DFT results

Crystal, Symmetry, System, Theory, Remark, Average volume per atom [A^3/atom], observed
trigonal SrSi₂ (strontium disilicide), "P3̄m1, trigonal", -, PBEsol, -, 22.7, SrSi2 (P4132): volume 23.26 Å³/atom (diffraction)
HfZrLi2, P4mm, -, r2SCAN+SOC, -, 21.6, -
W2Nb2S4TeSe3, Pm, -, rVV10, -, 21.3, -
rhombohedral IrCuAl₄, "R3̄m, rhombohedral", -, optB86b-vdW, -, 16.5, -
monoclinic CoTe₅, "P2/m, monoclinic", pressure: 1 GPa, PET-OMat-S (machine-learned potential), doubtful, 28.8, -
monoclinic Ca₂Sc₃GaTe₈, "Pm, monoclinic", -, r2SCAN, -, 33.4, -
BeCd2ZnTe4, R3m, -, PBEsol, -, 29.5, -
orthorhombic SnO₂ (tin dioxide), "Pmn2₁, orthorhombic", -, MACE-MPA-0+D3(BJ) (machine-learned potential), -, 11.5, SnO2 (P42/mnm): volume 11.92 Å³/atom (diffraction)
Pb2ZrTiO6, Cm, -4.5% biaxial strain in the (010) plane, optB88-vdW, -, 13.1, -
AgCuCdSnTe4, I-4, -, LDA, -, 30.6, -
rhombohedral KTlI₂, "R3m, rhombohedral", -, r2SCAN+SOC, -, 44.4, -
trigonal SrPbCu₂Sb₂, "P3̄m1, trigonal", -, PBEsol, -, 24.5, -
orthorhombic CoCuAl₂, "Pmc2₁, orthorhombic", -, HISS, doubtful, 12.1, -
SrZn2, P4/nmm, -, LDA, -, 21.6, SrZn2 (Imma): volume 24.28 Å³/atom (diffraction)
A-type yttrium oxide, "P3̄m1, trigonal", -, r2SCAN, -, 13.5, "Y2O3 (Ia-3): volume 15.07 Å³/atom (298 K, diffraction)"
TeO3, Pnnm, -, optB86b-vdW, -, 12.1, TeO3 (R-3c): volume 11.35 Å³/atom (diffraction)
IrB, P4/nmm, -, PET-OMAD-S (machine-learned potential), -, 10.5, -
tetragonal Ag₂WS₄ (silver tungsten sulfide), "I4̄2m, tetragonal", -, LDA, -, 21.7, -
hexagonal Sr₂NiCuAs₂, "P6̄m2, hexagonal", -, HISS, -, 21.9, -
InGa4Sb2P3, Cm, -, PBEsol, -, 24.2, -
hexagonal NbSe (niobium monoselenide), "P6̄m2, hexagonal", -, MACE-MPA-0 (machine-learned potential), -, 17.6, -
monoclinic Al₂S₃ (aluminum sulfide), "Cc, monoclinic", -, r2SCAN, -, 21.9, -
Ca2PdO4, Cmmm, -, SevenNet-l3i5 (machine-learned potential), -, 14.8, -
Sn4PbGeS2Te4, Cm, -, PBEsol, -, 28.3, -
cubic RbSrMg₄, "F4̄3m, cubic", -, PBEsol, -, 32.6, -
orthorhombic Ga₅As₄P, "Imm2, orthorhombic", -, PET-OMat-S (machine-learned potential), -, 23.2, -
tetragonal LaCu₂Zn₂, "I4/mmm, tetragonal", -, BEEF-vdW, -, 19.1, -
trigonal In₂Ga₂NAs₃, "P3m1, trigonal", -, PET-OMat-S (machine-learned potential), -, 23.6, -
tetragonal Pt₂SSe, "P4̄m2, tetragonal", uniaxially strained by -1% along [110], PET-OMAD-S (machine-learned potential), -, 19.7, -
Y3Li2Ag, P4/mmm, -, HISS+SOC, -, 25.6, -
rhombohedral CIn₄Cl₆O, "R3m, rhombohedral", -, r2SCAN+D3(BJ)-ATM, -, 30.3, -
orthorhombic Ga₂AlNP₂, "Imm2, orthorhombic", pressure: 2 GPa, r2SCAN, -, 16.4, -